Simulation summary

Formula; Space group; Case; measured; Method; Remark; Result
As4GeS8; F-43m; at 1.5 GPa; -; HSE06; -; V/N 22 Å³ per atom
Sn4Ge2Se3Te3; P2/m; +1% biaxial strain in the (001) plane; -; r2SCAN; -; V/N 28 Å³ per atom
La3AuGa5; No. 189; -; -; r2SCAN; -; density of electronic states g(E) within roughly 0.2 eV on either side of the Fermi level 0.456 states/eV per atom
Y3Sc3Ta2O14; No. 5; -; -; PBEsol; -; reciprocal of the direction-averaged inverse hole effective mass 1.760 mₑ
IrAlO4; Pmmn; -; -; vdW-DF; doubtful: it includes the strain energy of another functional's geometry; heat of formation -1.9 eV atom⁻¹
Cd3MgZn2Se5Te; No. 8; strained +0.75% in shear between [100] and [010]; -; r2SCAN; -; average electron effective mass 0.12 mₑ
BaMgAsO4F; No. 15; -; -; HSE06; -; average distance from the Ba site to its 7 nearest neighbors 2.712 Å
gallium monosulfide; No. 166; at 4 GPa; GaS (3-layer polytype, R-3m): band gap = 2.55 eV (film, room-temperature photoluminescence); HSE06+D3; -; "calculated direct band gap 2.797 eV; reciprocal of the direction-averaged inverse hole effective mass 0.380 mₑ"
BiSbS3; No. 9; -; -; LDA; -; calculated direct band gap 0.894 eV
LaClAt2; R3m; +3% biaxial strain in the (0001) plane, other dimensions held; -; HSE06+D3; -; average electron effective mass 0.83 mₑ
Ce2PdIn8; P4/mmm; -3% uniaxial strain along [100]; -; PET-OMat-S (machine-learned potential); -; "strain energy per atom 5.962 meV per atom; stress along the uniaxial loading direction (positive for tension) -2.547 GPa"
CsKCuBrCl6; P4/nmm; -; -; r2SCAN; -; average electron effective mass 0.38 mₑ
NbMnGa; P63/mmc; -; -; r2SCAN; -; magnetization M 0.9 μB per atom
Ba2CaTcO6; No. 87; -; -; WC; -; density of electronic states g(E) within roughly 0.2 eV on either side of the Fermi level 0.505 states/eV per atom
CsInMo2O8; P-3m1; +2.4% uniaxial strain along [11-20], other dimensions held; -; HSE06; -; "average nearest-neighbour interatomic distance 1.914 Å; minimum first-shell coordination distance d_min of Cs 3.358 Å; maximum distance from Cs to its first-shell neighbors 3.517 Å"
AgCrRh2; No. 123; -; -; r2SCAN; doubtful: a missing or small moment may come from starting with too little spin, or none; heat of formation 0.1 eV atom⁻¹